DFT results

B3LYP predicts that MoWSSe3 (space group P3m1) (+1.5% uniaxial strain along [0001]) has a theoretical band gap of 1.73 eV.
HSE06@PBE predicts that rhombohedral NaLiNb$_{2}$O$_{6}$ (space group R3) (-1.6% [0001] uniaxial strain) has a theoretical band gap of 5.20 eV.
LDA predicts that trigonal Zr$_{4}$Mo$_{2}$CN (space group P-3m1) has a theoretical band gap of 0.00 eV.
PBE+D3(BJ) predicts that orthorhombic Ca$_{2}$InSb (space group Amm2) has a theoretical band gap of 0.00 eV.
mBJ predicts that monoclinic SnSiO$_{4}$ (space group P2$_{1}$/c) has a theoretical band gap of 3.78 eV.
PBE+D3(BJ) predicts that AuBSe2 (space group P3m1) (-4.5% biaxial strain in the (0001) plane, other dimensions held) has a theoretical band gap of 0.00 eV.
PBEsol predicts that WGeSi (space group Cmmm) has a theoretical band gap of 0.00 eV.
PBEsol0 gives orthorhombic CuSbF$_{2}$Br$_{2}$ (space group Pmn2$_{1}$) a theoretical band gap of 2.73 eV.
HSE06 gives griceite (lithium fluoride) a theoretical band gap of 11.01 eV. When LiF (Fm-3m) is measured, the band gap is 14.2 eV.
PBEsol0 gives Sn2Ge2STe3 (space group Cm) a theoretical band gap of 1.37 eV.
HSE06 gives orthorhombic SrPbPBr (space group Pmm2) a theoretical band gap of 0.72 eV.
optB86b-vdW predicts that hexagonal-diamond Ge (space group P63/mmc) (+3.6% biaxial strain in the (10-10) plane) has a theoretical band gap of 0.00 eV.
LDA (VWN) predicts that trigonal In$_{3}$GaS$_{4}$ (space group P3m1) has a theoretical band gap of 0.55 eV.
PBE predicts that luzonite-type Ga$_{3}$AlAs$_{4}$ (at a pressure of 2 GPa) has a theoretical band gap of 0.67 eV. In the lab, Ga0.75Al0.25As (alloy, F-43m) shows a band gap of 1.81 eV (film, 300 K, direct, reflectivity).
PBE0@PBE predicts that vacancy-ordered double perovskite cesium hexaiodotellurate has a theoretical band gap of 2.42 eV. As measured, it has an optical gap of 1.59 eV (UV-vis reflectance).
HSE06 predicts that FeSi-type cobalt monogermanide (at a pressure of 2 GPa) has a theoretical band gap of 0.00 eV. Measurements on CoGe (P213) at ambient pressure find a band gap of 0 eV (metallic, no gap).
PBE gives a nanosheet of molybdenum(IV) sulfide a theoretical band gap of 1.67 eV.
HSE06 gives trigonal Hg$_{3}$Zn$_{3}$S$_{5}$Se (space group P3m1) (-1% equibiaxial strain in (0001)) a theoretical band gap of 0.52 eV.
LDA gives hexagonal WPb$_{2}$ (space group P6$_{2}$22) (at a pressure of 1.5 GPa) a theoretical band gap of 0.00 eV.
PBE+rVV10L predicts that Zr2S3Te (space group P3m1) (-1.5% biaxial strain in the (0001) plane) has a theoretical band gap of 0.00 eV.
r2SCAN predicts that rhombohedral RhCu$_{3}$ (space group R-3m) (fixed NiCu$_{3}$ cell) has a theoretical band gap of 0.00 eV.
PBE0 predicts that triclinic LuAgV$_{4}$O$_{12}$ (space group P-1) has a theoretical band gap of 3.44 eV.
PBEsol predicts that orthorhombic Cs$_{2}$LiVO$_{4}$ (space group Cmc2$_{1}$) (+2% equibiaxial strain in (001)) has a theoretical band gap of 3.99 eV. Experiment gives Cs2LiVO4 (Cmc21) an optical gap of 3.7 eV (at an unstated temperature, by diffuse reflectance, on a polycrystalline sample).
PBE gives hexagonal ScB$_{5}$N$_{6}$ (space group P-6m2) a theoretical band gap of 0.00 eV.